Simulation summary

Calculations on AuSr₂As [R3m, No. 160] with evGW0@r2SCAN yield a calculated smallest direct gap of 0.976 eV.
Calculations on Al3InSi2O10 [Pnn2] with r2SCAN0 yield a calculated smallest direct gap of 7.100 eV.
Calculations on AlCoVLi [F4̄3m, No. 216] ((001) plane strained biaxially by +2.4%, remaining dimensions unchanged) with B1WC yield a calculated smallest direct gap of 1.470 eV, an energy relative to the unstrained cell of 14.05 meV/atom and a mean in-plane stress, positive in tension of 8.181 GPa.
With DFT-PBEsol, we obtain for GaLiNa₂F₆ [Fm3̄m, No. 225] a calculated smallest direct gap of 5.918 eV.
In experiments on ZnMgO2 (alloy, P63mc), the band gap is 4.5 eV (film). With GLLB-SC, we obtain for ZnMgO₂ [R3m, No. 160] ((0001) plane strained biaxially by +2%, remaining dimensions unchanged) a calculated smallest direct gap of 3.753 eV.
With DFT (r2SCAN), we obtain for AgLaCaS₃ [P2₁/m, No. 11] a calculated smallest direct gap of 1.612 eV.
With DFT-PBEsol, we obtain for InNaCs₂Br₄ [P2/m, No. 10] a calculated smallest direct gap of 2.835 eV.
Calculations on In₂Sc₃Y₂N₇ [R3m, No. 160] with hybrid DFT (HSE06) yield a calculated smallest direct gap of 2.318 eV.
With RS-DDH, we obtain for YHBrI [P6₃mc, No. 186] (uniaxially strained by +2% along [0001], zero transverse strain) a calculated smallest direct gap of 4.821 eV.
With hybrid DFT (HSE06), we obtain for Cd₄PbSe₅ [I4̄, No. 82] a calculated smallest direct gap of 2.352 eV.
With vdW-DF-cx, we obtain for Zr₃S₄Se₂ [Cm, No. 8] a calculated smallest direct gap of 0.824 eV.
Experimentally, unstrained RuSi (P213) has a band gap of 0.31 eV (activated resistivity). Calculations on FeSi-type RuSi ((111) plane strained biaxially by -3%, remaining dimensions unchanged) with PBE0 (remark: doubtful) yield a calculated smallest direct gap of 1.349 eV.
With hybrid DFT (HSE06), we obtain for Ba₂BN₂H [R3̄m, No. 166] a calculated smallest direct gap of 3.917 eV.
Experiment gives unstrained ZnS (sphalerite, F-43m) a band gap of 3.6 eV. Calculations on sphalerite (ZnS) ((110)-plane biaxial strain: +1.6%) with QSGW yield a calculated smallest direct gap of 3.952 eV.
With hybrid DFT (HSE06), we obtain for anticotunnite Li₂O (uniaxially strained by +1% along [010], zero transverse strain) a calculated smallest direct gap of 7.385 eV.
With TASK, we obtain for CaSrNI [P6₃mc, No. 186] a calculated smallest direct gap of 3.342 eV.